{"compound": "Zr2CP", "space_group": "P-3m1", "method": "DFT (r2SCAN)", "D(E) averaged from about 0.2 eV below to about 0.2 eV above E_F [states/eV per atom]": 0.543, "average Fermi velocity [10⁵ m/s]": 3.278, "Hill-averaged shear modulus G_H [GPa]": 74.19, "isotropic Young's modulus in the Voigt–Reuss–Hill (VRH) scheme [GPa]": 194.5, "C11 [GPa]": 300.6, "C12 [GPa]": 106.3}
{"compound": "rock-salt BaS", "space_group": "Fm-3m, cubic", "system": "(111)-plane biaxial strain: -1.5%", "method": "DFT (PBEsol)", "E_strain [meV/atom]": 3.644, "mean in-plane stress σ_∥ (positive = tensile) [GPa]": -1.127}
{"compound": "B2 ScAg", "space_group": "Pm-3m", "method": "PET-OMAD-S (machine-learned potential)", "cell volume per atom [Å³ per atom]": 19, "experimental value": "volume = 19.86 Å³/atom (diffraction)"}
{"compound": "D022 TaNi3", "method": "PET-OMAD-S (machine-learned potential)", "bulk modulus [GPa]": 225}